DFT results

Within r2SCAN, Ti5CAs3 [P63/mcm] is found to have a magnetic moment of 0.00 μB per atom. tellurium dioxide [No. 122] was studied in r2SCAN+D4, where its magnetic moment equals 0.00 μB per atom. Within r2SCAN, Na3NiH5 [P4/nmm] is found to have a magnetic moment of 0.00 μB per atom. NbSn13 [P4/m] was studied in r2SCAN (remark: the magnetic order is undecided), where its magnetic moment equals 0.03 μB per atom. Within r2SCAN+U, Pb2FeVO6 [No. 38] is found to have a magnetic moment of 0.00 μB per atom. Within r2SCAN, Ni2ZnB [No. 12] is found to have a magnetic moment of 0.00 μB per atom. TlScZrS4 [C2/m] was studied in r2SCAN+rVV10, where its magnetic moment equals 0.00 μB per atom. Experimentally, EuAg4Sb2 (R-3m) has a saturation moment per atom of 0.9857 μB (trigonal CaCu4P2-type, single crystal, in a saturating field, 2 K, VSM magnetisation). EuAg4Sb2 [No. 166] was studied in r2SCAN, where its magnetic moment equals 0.99 μB per atom. La5Nb3N10 [No. 99] was studied in r2SCAN, where its magnetic moment equals 0.00 μB per atom. Within r2SCAN, KCr2H5 [Imm2] is found to have a magnetic moment of 0.06 μB per atom. Within r2SCAN, KCa2CuO2Cl3 [No. 51] is found to have a magnetic moment of 0.00 μB per atom. Mn2OCl2 [No. 70] was studied in r2SCAN+U, where its magnetic moment equals 0.00 μB per atom.